First-principles data

According to HSE06, a rhenium-on-indium substitution (Re_{In}) in WZ indium(III) phosphide (1 of 18 replaced) has a theoretical maximum bandgap in the neighbourhood of the Fermi energy of 0.958 eV and a theoretical HOMO-LUMO energy gap ΔE_HL of 0.958 eV. Measurements on InP (P63mc) find a band gap of 1.42 eV (nanostructure, 300 K, photoluminescence).
According to OFR2, a bismuth-on-sulfur substitution (Bi_{S}) (site 1 of 4) in AsAuS4 (P-1) (1 of 24 replaced) has a theoretical maximum bandgap in the neighbourhood of the Fermi energy of 0.819 eV and a theoretical HOMO-LUMO energy gap ΔE_HL of 0.000 eV.
At the r2SCAN level, BrClP2Sr4 (P2/m) shows a lattice constant a of 7.692 angstrom, a length of lattice vector b of 4.448 angstrom and a lattice parameter c of 7.705 angstrom.
At the r²SCAN-L level, silver(I) carbonate (Ag2CO3) (P21/m) shows a theoretical maximum bandgap in the neighbourhood of the Fermi energy of 0.674 eV and a theoretical HOMO-LUMO energy gap ΔE_HL of 0.674 eV. In the lab, it shows an optical gap of 2.36 eV (from a Tauc plot for an indirect gap, at an unstated temperature, by diffuse reflectance, on a powder).
At the HSE06 level, As4Ca5P4 (C2/m) shows a theoretical maximum bandgap in the neighbourhood of the Fermi energy of 1.675 eV and a theoretical HOMO-LUMO energy gap ΔE_HL of 1.675 eV.
According to PBEsol, Al substituting for In in Nb3In (Pm-3n) (1 in 8) has a N(E) within ~0.4 eV of E_F of 1.286 states/eV per atom.
At the vdW-DF-C09 level, Ba3MnO9Ti2 (P-3m1) shows a maximum local spin moment of 2.526 μB.
At the r²SCAN+D4 level, the AuCu4(1 1 0) surface (I4/mmm) (7.7 Å slab) shows a theoretical energy gap of 0.0 eV.
According to HSE06+D3(BJ), a neutral S-on-Sn antisite (site 2 of 2) in Nb2Sn2S7Se (P3m1) (36-atom cell, from the pure elements) (remark: doubtful: it includes the strain energy of another functional's geometry) has an E_f of 3.3 eV.
According to r²SCAN+rVV10+SOC, a lutetium-on-cerium substitution (Lu_{Ce}) in Al3CeNi2 (P6/mmm) (1 of 6 replaced) has a N(E) within ~0.4 eV of E_F of 1.077 states/eV per atom.
According to DD-RSH-CAM, neutral hydrogen at an interstitial site (H_{i}) in CdTe3Zn2 (Cmc21) (periodic cell with 36 atoms) (remark: doubtful) has a theoretical maximum bandgap in the neighbourhood of the Fermi energy of 1.002 eV.
At the BEEF-vdW level, the Ge2Ni2Zr(1 0 0) surface (I4/mmm) (3.8 Å slab) (remark: doubtful: it includes the strain energy of another functional's geometry) shows a surface energy per unit area of 1.6 J m⁻².
According to LDA, the AsCaK(1 0 0) surface (P4/nmm) (10.1 Å slab) has an EA of 2.6 eV.
According to r2SCAN, Cl substituting for O in CaCu6O8 (Fm-3m) (1 in 32) has a substitutional energy of 1.7 eV.
At the PBEsol level, the AlGaSe4Sr(1 0 1) surface (P4/nbm) (4.8 Å slab) shows an ionization potential (IP) of 5.6 eV.
According to PBEsol, Al6Cu2NiPt (P3m1) has a N(E) within ~0.4 eV of E_F of 0.204 states/eV per atom.
At the r²SCAN+rVV10 level, a titanium-on-hafnium substitution (Ti_{Hf}) (10-fold site) in Hf3Te2 (I4/mmm) (16.7% Ti-doped) shows a N(E) within ~0.4 eV of E_F of 0.576 states/eV per atom.
At the HSE06 level, the Fe2Ge2Y(1 0 0) surface (I4/mmm) (3.9 Å slab) shows a N(E) within ~0.2 eV of E_F of 0.278 states/eV per atom, an electron spin polarization in an energy window around E_F of 85.91 % and a maximum local spin moment of 2.725 μB.
At the HSE12 level, the Mg3MnO4(1 0 0) surface (I4/mmm) (4.3 Å slab) (remark: not the ground state) shows a theoretical energy gap of 2.6 eV.
According to PBEsol+DMFT, AlFeGa4 (I4/mcm) has a long-time d-shell moment in the paramagnet (maximum over sites) of 0.565 μB, a largest equal-time local magnetic moment of any d shell of 1.759 μB and a mass enhancement m*/m of 1.469.
At the PBEsol level, bcc vanadium shows a N(E) within ~0.2 eV of E_F of 1.742 states/eV per atom and a mean carrier speed at the Fermi energy of 4.067 10⁵ m/s.
At the HSE06 level, Ti5Zn4Al (P4/mmm) (remark: doubtful) shows a maximum local spin moment of 0.877 μB.
According to r2SCAN, the CoLa3(1 0 0) surface (Pnma) (10.4 Å slab) has a mean nearest-neighbor separation of 2.614 angstrom, a slab thickness d between the centres of the outermost atoms of 9.499 angstrom and a shortest interatomic distance of 2.243 angstrom.
According to SevenNet-l3i5 (machine-learned potential), Sr2YScAu4Zn4 (C2/m) has a G_Hill of 15.38 GPa, a VRH Young's modulus of 42.10 GPa, a highest Γ-point phonon frequency of the simulation cell of 167.8 cm^-1, a SrYAu2Zn2–SrScAu2Zn2 mixing energy (P-3m1 endmembers as reference) of 3.644 meV atom⁻¹, a polycrystalline Poisson's ratio ν (Hill average) of 0.368 and an aggregate compressional wave velocity V_P of 3.000 km s⁻¹.